Computed values

SeF6 (Im-3m), at 8 GPa
functional: rVV10
volume per atom: 12.6 Å³/atom

Hf2Sn2SeS (P4mm)
functional: N12
volume per atom: 20.1 Å³/atom

gamma-CuTi (P4/nmm), (100) in-plane biaxial strain of -2.4%
functional: r2SCAN+D3(BJ)-ATM
volume per atom: 13.7 Å³/atom
experiment: unstrained CuTi (P4/nmm): volume 14.22 Å³/atom (diffraction)

Na2KRbSe2 (P4mm)
functional: r²SCAN
mean high-frequency relative permittivity: 3.544
directionally averaged long-wavelength refractive index: 1.883
birefringence Δn (n_e − n_o): -0.003

L12 TiCo3 (Pm-3m), -2.4% biaxial strain in the (111) plane
functional: GGA-PBEsol
N(E) within ~0.2 eV of E_F: 1.308 states/eV per atom
Fermi velocity averaged over the Fermi surface: 2.458 10⁵ m/s
spin polarization P close to the Fermi level: -13.13 %
largest single-site spin moment (m_max): 0.124 μ_B

antimonic oxide (Sb2O5) (Fdd2), biaxially strained by +2% in the (001) plane, cell otherwise fixed
functional: GGA-PBEsol
remark: doubtful
total (electronic + ionic) dielectric constant: 10.3
experiment: Sb2O5 (phase not stated): static permittivity 20 (anodic passive film on the metal)

RbK3I4 (Cmmm)
functional: r2SCAN+D4
total (electronic + ionic) dielectric constant: 4.9

Pb3SnIr2 (Pn-3m), sheared by +1.5% between the [001] and [110] axes
functional: PET-OMAD-S+D3(BJ) (machine-learned potential)
energy relative to the unstrained structure: 0.289 meV per atom
shear stress: 0.287 GPa

ZnCdAs2P2 (P1)
functional: PET-MAD-S 1.6 (machine-learned potential)
maximum phonon frequency at Γ (simulation cell): 360.9 1/cm
mixing enthalpy with respect to I212121 CdAsP and I212121 ZnAsP: 1.447 meV per atom

ecandrewsite (zinc metatitanate), +0.75% axial strain in the [0001] direction
functional: HSE06
computed bandgap: 4.77 eV
experiment: unstrained ZnTiO3 (R-3): band gap 3.1 eV

PdSn2 (Fm-3m), +3% uniaxial strain along [001], other dimensions held
functional: PET-OMAD-S (machine-learned potential)
softest optical mode frequency at q = 0 (negative if unstable): 113.2 1/cm

CSi5 (P3m1)
functional: GGA-PBEsol
elastic stiffness constant C33: 264.5 GPa
elastic stiffness constant C44: 54.84 GPa
Hill-averaged Poisson ratio: 0.264
empirically estimated Vickers hardness: 8.638 GPa
isotropic aggregate V_P: 8.368 km/s
polycrystalline shear wave velocity: 4.741 km/s

GaIn2AgF6 (P-3m1)
functional: PET-MAD-S 1.6 (machine-learned potential)
elastic stiffness constant C44: 1.57 GPa
Hill-averaged Poisson ratio: 0.229

In2AuAgS4 (I-4)
functional: GAM
remark: without LO-TO splitting
highest optical phonon frequency at Γ: 296 1/cm

Al2NiSc (Cmcm)
functional: GGA-PBEsol
Θ_D (elastic): 535.0 K

Ca5B3O9F (Cm), -0.75% axial strain in the [010] direction
functional: HSE06+BSE
ground-state direct-exciton binding energy: 0.847 eV
refractive index at 589 nm including excitonic effects: 1.752

LiNaO (Cmmm)
functional: HSE06
remark: doubtful: the cell and its end members may not have kept one structure
mixing enthalpy with respect to P42/mnm Li2O and P42/mnm Na2O: 37.20 meV per atom

MoTe2 (P63mc)
functional: rVV10
remark: without LO-TO splitting
highest optical phonon frequency at Γ: 273 1/cm
experiment: MoTe2 (P63/mmc): highest zone-centre phonon 290 cm⁻¹ (micro-Raman)

Sc2PSb (P4/mmm)
functional: MACE-MPA-0 (machine-learned potential)
remark: without LO-TO splitting
highest optical phonon frequency at Γ: 276 1/cm

SiGe5 (P-4m2)
functional: r²SCAN
density: 4.854 g/cm3
average distance from each atom to its closest neighbor: 2.434 angstrom
unit cell dimension a: 3.983 angstrom
lattice parameter c: 16.87 angstrom
⟨d_NN⟩ (Si site, 4-fold coordination): 2.416 angstrom

InTi3N (Pm-3m)
functional: r²SCAN
N(E) within ~0.4 eV of E_F: 0.945 states/eV per atom

copper trifluoride (CuF3) (C2/m)
functional: rVV10
volume per atom: 12.5 Å³/atom

AlGa3P4 (Amm2)
functional: GFN1-xTB (tight binding)
volume per atom: 23.3 Å³/atom

2H delafossite copper aluminum dioxide, (10-10) in-plane biaxial strain of -0.8%
functional: HSE06
computed minimum direct energy gap: 3.911 eV
energy relative to the unstrained structure: 1.991 meV per atom
average in-plane stress (σ_xx + σ_yy)/2 (tensile > 0): -4.067 GPa

chalcopyrite ZnSiSb2, (100) in-plane biaxial strain of -0.5%
functional: GGA-PBEsol
remark: without LO-TO splitting
highest optical phonon frequency at Γ: 340 1/cm

KRbO6 (C2/m)
functional: GGA-PBEsol
remark: without LO-TO splitting
highest optical phonon frequency at Γ: 1338 1/cm

Ba3In4O9 (R-3)
functional: r²SCAN
volume per atom: 15.4 Å³/atom

D022 niobium trialuminide (I4/mmm), (110) in-plane biaxial strain of -0.8%
functional: HSE06
computed bandgap: 0.00 eV
experiment: unstrained NbAl3 (tI8 (Al3Ti type), I4/mmm): band gap 0 eV (a metal, no gap)

SnBaNa2O4 (I-42m)
functional: MACE-MPA-0+D3(BJ) (machine-learned potential)
volume per atom: 16.2 Å³/atom

YRhSe (F-43m), on the lattice of YRhTe
functional: LDA+SOC
computed bandgap: 0.00 eV

SnGe2Se6 (C2/c)
functional: HSE06
computed minimum direct energy gap: 2.148 eV

Hg3GaNi2Co2 (Fmmm)
functional: GGA-PBEsol
N(E) within ~0.4 eV of E_F: 0.847 states/eV per atom
spin polarization P close to the Fermi level: -19.25 %
largest single-site spin moment (m_max): 0.528 μ_B